First-principles data

Within AM05, AlSc2C2 (I4/mmm) is found to have a volume of 13.4 Å³ per atom.

Within rev-vdW-DF2, Ag2SrGe2 (I4/mmm) is found to have a volume of 22.1 Å³ per atom. Measurements on it find a volume of 21.49 Å³/atom (diffraction).

Within r²SCAN, InTi2N (P63/mmc) is found to have a volume of 14.3 Å³ per atom.

wurtzite GaN (P63mc) (+0.75% biaxial strain in the (0001) plane) was studied in GGA-PBEsol, where its volume equals 11.5 Å³ per atom. As measured, unstrained GaN (P63mc) has a volume of 11.52 Å³/atom (diffraction).

NaNCO (R3m) (at 7.5 GPa) was studied in LDA, where its volume equals 11.0 Å³ per atom. In the lab, NaNCO (R3m) at ambient pressure shows a volume of 13.93 Å³/atom (diffraction).

Within BKS (force field), stishovite (SiO2) (P42/mnm) is found to have a volume of 7.6 Å³ per atom. Experimentally, SiO2 (P42/mnm) has a volume of 7.75 Å³/atom (diffraction).

fcc Ca (Fm-3m) (6 GPa) was studied in LDA, where its volume equals 30.5 Å³ per atom. Measurements on Ca (Fm-3m) at ambient pressure find a volume of 43.63 Å³/atom (299 K, diffraction).

TiAl (I41/amd) was studied in RPBE, where its volume equals 16.8 Å³ per atom.

Within GGA-PBEsol, Si2As2O (Cmc21) is found to have a volume of 19.7 Å³ per atom.

Al2GaAs2Sb (I-4m2) was studied in GGA-PBE, where its volume equals 25.8 Å³ per atom.

Within GGA-PBE, rhombohedral perovskite NbKO3 (under uniaxial strain of +0.5% in the [0001] direction) is found to have a volume of 13.4 Å³ per atom. In the lab, unstrained NbKO3 (P4mm) shows a volume of 12.98 Å³/atom (diffraction).

hawleyite (CdS) was studied in PET-MAD-S 1.6 (machine-learned potential), where its volume equals 25.4 Å³ per atom. As measured, it has a volume of 24.81 Å³/atom (diffraction).

K2Te (Fm-3m) was studied in PET-OMAD-S (machine-learned potential), where its volume equals 44.2 Å³ per atom. Experiment gives K2Te (Fm-3m) a volume of 45.15 Å³/atom (diffraction).

Within GGA-PBEsol, Mg2H3F (Imma) is found to have a volume of 10.3 Å³ per atom.

ordered KI0.75Cl0.25 (Pm-3m) was studied in PET-OMAD-S (machine-learned potential), where its volume equals 40.3 Å³ per atom.

α-Zr (P63/mmc) was studied in GGA-PBEsol, where its volume equals 22.5 Å³ per atom. When it is measured, the volume is 23.28 Å³/atom (diffraction).

Within GGA-PBEsol, TiNbC2 (P4/mmm) is found to have a volume of 10.5 Å³ per atom.

ceria (CeO2) ((001) in-plane biaxial strain of -1%) was studied in SevenNet-0 (machine-learned potential), where its volume equals 13.4 Å³ per atom. Measurements on unstrained CeO2 (Fm-3m) find a volume of 13.18 Å³/atom (298 K, diffraction).

LaSn2Pb (P4/mmm) was studied in WC, where its volume equals 27.9 Å³ per atom.

ordered In0.75Ga0.25N (R-3m) was studied in r²SCAN, where its volume equals 11.9 Å³ per atom.

Within rSCAN, ZnO (F-43m) is found to have a volume of 11.8 Å³ per atom. Experimentally, ZnO (P63mc) has a volume of 11.90 Å³/atom (293 K, diffraction).

Within optB86b-vdW, face-centered cubic Ir ((001) in-plane biaxial strain of +3%) is found to have a volume of 14.9 Å³ per atom. Experimentally, unstrained Ir (Fm-3m) has a volume of 14.15 Å³/atom (diffraction).

VTa2N3 (P-6m2) was studied in r²SCAN, where its volume equals 10.1 Å³ per atom.

YAgCs2Cl6 (Fm-3m) was studied in MACE-MPA-0 (machine-learned potential), where its volume equals 32.2 Å³ per atom.

Within GGA-PBEsol, Ti2VCN2 (P3m1) is found to have a volume of 9.1 Å³ per atom.

Within r²SCAN, ZnLa (Pm-3m) is found to have a volume of 26.5 Å³ per atom. When it is measured, the volume is 26.37 Å³/atom (diffraction).

RbN3 (R-3m) was studied in r²SCAN, where its volume equals 23.5 Å³ per atom.

Within PET-OMat-S (machine-learned potential), Al2GaP2Sb (Cm) is found to have a volume of 23.6 Å³ per atom.

D022 HfAl3 (I4/mmm) was studied in vdW-DF-C09, where its volume equals 17.1 Å³ per atom.

ZnSiN2 (P3m1) was studied in PBE+D3(BJ), where its volume equals 10.6 Å³ per atom.

PbFCl-type SrFI was studied in vdW-DF-C09, where its volume equals 24.9 Å³ per atom.

TiAl3-type InPd3 (I4/mmm) was studied in r²SCAN, where its volume equals 16.0 Å³ per atom.